Calculated properties

Calculations on NiCuAl (#8) with r²SCAN yield a density of states within about 0.2 eV of the Fermi energy of 0.485 states/eV per atom.
Calculations on the PtSn4 (0 0 1) surface (#68) (12.8 Å thick film) with rev-vdW-DF2 yield a density of states within about 0.2 eV of the Fermi energy of 0.470 states/eV per atom.
Calculations on NaCl-type InP with RPBE yield a density of states within about 0.2 eV of the Fermi energy of 0.517 states/eV per atom and an average Fermi velocity of 7.208 10⁵ m/s.
Calculations on the Nb3Te4 (0001) surface (#176) (3.6 Å thick film) with optB88-vdW yield a density of states within about 0.2 eV of the Fermi energy of 0.765 states/eV per atom.
Calculations on the (010) surface of TiNbSi4 (Amm2) (7.0 Å film) with r²SCAN yield a density of states within about 0.2 eV of the Fermi energy of 0.448 states/eV per atom.
With DFT-LDA, we obtain for FeB4 (Pnnm) a density of states within about 0.2 eV of the Fermi energy of 0.329 states/eV per atom.
Calculations on orthorhombic NiGe with GGA-PBE yield a density of states within about 0.2 eV of the Fermi energy of 0.290 states/eV per atom.
Calculations on the ordered Zr0.25Ti0.75N (0 1 0) surface (#12) (7.7 Å thick film) with GGA-PBEsol yield a density of states within about 0.2 eV of the Fermi energy of 0.531 states/eV per atom.
With rVV10, we obtain for the (10-10) surface of hcp Y (P63/mmc) (9.3 Å film) a density of states within about 0.2 eV of the Fermi energy of 2.073 states/eV per atom.
Calculations on GeSe2 (#164) with PBE+D3(BJ) yield a density of states within about 0.2 eV of the Fermi energy of 0.286 states/eV per atom and an average Fermi velocity of 3.344 10⁵ m/s.
With optB86b-vdW, we obtain for a nanosheet of TaSSe (#186) (4 monolayers) a density of states within about 0.2 eV of the Fermi energy of 0.769 states/eV per atom.
Calculations on a film, in (010) orientation, of FeNiB2 (film thickness ~7 Å, plane indexed on the ordered lattice) with r²SCAN yield a density of states within about 0.2 eV of the Fermi energy of 0.385 states/eV per atom, a DOS spin polarization near EF of -2.90 % and a largest on-site spin moment of 2.284 μB.
Calculations on FeB (Pnma) with GGA-PBEsol yield a density of states within about 0.2 eV of the Fermi energy of 0.784 states/eV per atom, a DOS spin polarization near EF of -75.38 % and a largest on-site spin moment of 1.158 μB. Experiment gives it an ordered moment of 1.1 μB (for Fe, 4 K, magnetisation).
With r²SCAN, we obtain for the YInN2 (1 1 0) surface (#123) (4.8 Å thick film) (remark: doubtful) a density of states within about 0.2 eV of the Fermi energy of 0.070 states/eV per atom.
Calculations on PtNiGe2 (Pmn21) with r²SCAN yield a density of states within about 0.2 eV of the Fermi energy of 0.292 states/eV per atom.
Calculations on RuNiAl2 (P4/mmm) with RPBE yield a density of states within about 0.2 eV of the Fermi energy of 0.349 states/eV per atom and an average Fermi velocity of 5.306 10⁵ m/s.
With GGA-PBEsol, we obtain for the (11-20) surface of BaSi2 (P6/mmm) (10.3 Å film) a density of states within about 0.2 eV of the Fermi energy of 0.325 states/eV per atom.
Calculations on the (001) surface of NbGe2 (I4/mmm) (17.0 Å film) with r²SCAN yield a density of states within about 0.2 eV of the Fermi energy of 0.296 states/eV per atom.
With WC, we obtain for ZrTe2 (P-3m1) a density of states within about 0.2 eV of the Fermi energy of 0.337 states/eV per atom and an average Fermi velocity of 5.614 10⁵ m/s.
With r²SCAN, we obtain for the MoSiC2 (11-20) surface (#156) (7.8 Å thick film) a density of states within about 0.2 eV of the Fermi energy of 0.444 states/eV per atom.
With GGA-PBE, we obtain for the (010) surface of HfVSi4 (Amm2) (3.6 Å film) a density of states within about 0.2 eV of the Fermi energy of 1.253 states/eV per atom.
Calculations on the ordered Zr0.5Ti0.5Si (1 0 0) surface (#11) (5.1 Å thick film) with GGA-PBEsol yield a density of states within about 0.2 eV of the Fermi energy of 0.682 states/eV per atom.
Calculations on the ZrTaC2 (1 1 0) surface (#123) (9.2 Å thick film) with r²SCAN yield a density of states within about 0.2 eV of the Fermi energy of 0.216 states/eV per atom.
Calculations on the LaPt2GeSi (1 0 0) surface (#129) (8.7 Å thick film) with PW91 yield a density of states within about 0.2 eV of the Fermi energy of 0.364 states/eV per atom.